Simulation summary

## Cd2Cu4S5Se (P3m1)
PET-OMat-S (machine-learned potential) results
volume per atom: 20.6 Å^3/atom

## tetragonal MnPtNi2 (P4/mmm)
DFT (LDA) results
DOS near EF (about ±0.2 eV): 1.237 states/eV per atom
mean magnitude of the group velocity on the Fermi surface: 2.316 10⁵ m/s
spin polarization near the Fermi level: 24.69 %
maximum local spin moment: 3.027 μB
spin-orbit-induced magnetic anisotropy energy (positive for an easy axis): 0.538 meV per atom
MAE density (easy axis if positive): 7.132 MJ/m³

## monoclinic Hf4ZrTi3O4 (Cm), biaxial ε∥ = -0.8%, (010) plane
PBEsol+DMFT results
calculated energy gap: 0.00 eV

## orthorhombic WAs (Cmcm)
HISS results
volume per atom: 15.4 Å^3/atom

## tetragonal Zr4RuN4 (I4/m)
DFT-PBEsol results
DOS near EF (about ±0.2 eV): 0.452 states/eV per atom

## YCu2AlGa (I4mm)
DFT-PBEsol results
DOS near EF (about ±0.2 eV): 0.518 states/eV per atom

## tetragonal CaTiIrAl (P4/nmm), biaxial ε∥ = -1.5%, (110) plane
DFT-HSE06 results
remark: doubtful: the average over energy may be far from the value at the Fermi level itself, and can even change the other way
DOS near EF (about ±0.2 eV): 0.080 states/eV per atom

## tetragonal LaAu4Sn3 (P4/mmm)
r2SCAN+D3(BJ)-ATM+SOC results
remark: doubtful: it includes the strain energy of another functional's geometry
ΔHf: -0.40 eV/atom

## Ni8Al (I4/mmm)
PET-OMat-S (machine-learned potential) results
bulk modulus: 196 GPa

## KRuO3 (P21/m)
TASK results
magnetic moment per atom: 0.20 μB/atom

## CoNi5Ge3 (Amm2)
MACE-MPA-0 (machine-learned potential) results
bulk modulus: 177 GPa

## Ti2Cu3 (P4/nmm), +3.6% biaxial strain in the (001) plane
DFT-PBEsol results
volume per atom: 13.9 Å^3/atom
measured: unstrained Ti2Cu3 (P4/nmm): volume = 13.67 Å³/atom (diffraction)

## WS2 (P-6m2), +1.5% biaxial strain in the (0001) plane
r2SCAN+D3(BJ) results
hole effective mass (harmonic mean over directions): 0.647 m₀
strain energy: 7.523 meV per atom
average in-plane stress (σxx + σyy)/2 (tensile > 0): 4.335 GPa
measured: WS2 (single layer, P63/mmc): hole mass = 0.39 m_e (monolayer, film, 300 K, parabolic fit of ARPES bands)

## tetragonal HfVSb (I4/mmm), biaxial ε∥ = -0.5%, (110) plane
DFT-PBEsol results
volume per atom: 18.6 Å^3/atom

## WCo5 (Amm2)
DFT-r2SCAN results
volume per atom: 11.5 Å^3/atom

## rhombohedral CsIrF6 (R-3m), uniaxial strain ε = +1.5% along [0001]
WC results
spin polarization near the Fermi level: -100 %
maximum local spin moment: 0.867 μB

## monoclinic La3YAu4Sn4 (C2/m)
BLYP results
remark: doubtful: it includes the strain energy of another functional's geometry
ΔHf: -0.72 eV/atom

## tetragonal InAlS2 (I4/mcm)
DFT (LDA) results
DOS near EF (about ±0.2 eV): 0.063 states/eV per atom

## trigonal HgGeTe (P3m1)
r2SCAN+rVV10 results
remark: doubtful
lattice parameter c: 5.479 Å

## monoclinic Au2CdSiS2Se2 (C2)
DFT-HSE06 results
mean distance d_avg of the 4 nearest atoms from the Au site: 2.650 Å

## tetragonal MnFe5Ga4 (P4/mmm)
DFT (LDA) results
ΔHf: -0.15 eV/atom

## tetragonal Ti3Fe4Ga (P4/mmm)
DFT-PBEsol results
ΔHf: -0.43 eV/atom

## tetragonal Pd4Ag2ZnCd (P4/mmm)
PET-MAD-S 1.6 (machine-learned potential) results
lowest ω_opt(Γ) (< 0 if imaginary): 73.77 cm-1

## orthorhombic MnFeSn (Pnma)
DFT-HSE06 results
DOS near EF (about ±0.4 eV): 0.272 states/eV per atom
spin polarization near the Fermi level: -11.33 %
maximum local spin moment: 4.107 μB

## rhombohedral MgCdSn2O6 (R3)
HSE06+BSE results
n(589 nm) with excitonic effects: 2.061

## LaLuTa2N4O2 (Fmm2)
DFT-PBEsol results
onset of the high-absorption region (α ≥ 10/μm): 1.643 eV
R at 589 nm: 35.23 %
n at 589 nm: 3.688
extinction coefficient k at 589 nm: 0.893
n at 193 nm: 2.251
extinction coefficient k at 193 nm: 1.393

## monoclinic Bi2RuCoO6 (C2/m)
DFT-HSE06 results
maximum local spin moment: 1.109 μB

## monoclinic HfNbSnS6 (Cm)
r2SCAN+D3(BJ) results
DOS near EF (about ±0.2 eV): 0.278 states/eV per atom

## nickeline (NiAs) (P63/mmc), +0.75% biaxial strain in the (0001) plane
CHGNet 0.3.0 (machine-learned potential) results
lowest ω_opt(Γ) (< 0 if imaginary): 56.33 cm-1

## Na2PtO3 (C2/m)
DFT-PBEsol results
mean distance d_avg of the 6 nearest atoms from the Pt site: 2.056 Å

## Heusler Ni2MnSb (Fm-3m)
DFT-r2SCAN results
DOS near EF (about ±0.4 eV): 0.476 states/eV per atom
spin polarization near the Fermi level: -11.22 %
maximum local spin moment: 3.858 μB

## cubic LiMn3C (Pm-3m)
SevenNet-l3i5 (machine-learned potential) results
volume per atom: 11.9 Å^3/atom